{"compound": "WCl3 (tungsten(III) chloride)", "space_group": "P63/mcm, #193", "method": "r²SCAN+U+rVV10", "D_calc [g/cm^3]": 4.77, "ΔE vs. competing phases [meV/atom]": 39}
{"compound": "Rh2S3 (rhodium(III) sulfide)", "space_group": "R-3c, #167", "method": "r²SCAN", "V/N [Å^3/atom]": 16, "lab value": "Rh2S3 (Pbcn): volume 15.54 Å³/atom (diffraction)"}
{"compound": "NiUC2", "space_group": "P4/nmm, #129", "method": "r²SCAN", "maximum on-site magnetic moment [μ_B]": 1.01, "net magnetization [T]": 0.47, "magnitude of the spin polarization at the Fermi level [%]": 38}
{"compound": "In2Ba3S5I2", "space_group": "I4/mmm, #139", "method": "r²SCAN", "ΔE_f [eV atom⁻¹]": -1.6}
{"compound": "Pt3Au", "space_group": "Pm-3m", "method": "r²SCAN+rVV10", "net magnetic moment μ [μB/atom]": 0.0}
{"compound": "RbBiClF6", "space_group": "P-1", "method": "G₀W₀@HSE06", "minimum direct energy gap E_g from HSE06-based G₀W₀ [eV]": 5.26, "excess of the smallest direct quasiparticle bandgap over the fundamental one in one-shot GW from HSE06 [eV]": 0.34}
{"compound": "Mn2Si2O7", "space_group": "C2/m", "method": "r²SCAN+U+rVV10", "ΔE_f [eV atom⁻¹]": -2.6}
{"compound": "Fe5O3H3F7", "space_group": "P1, #1", "method": "r²SCAN+U", "D_calc [g/cm^3]": 3.97, "ΔE vs. competing phases [meV/atom]": 16}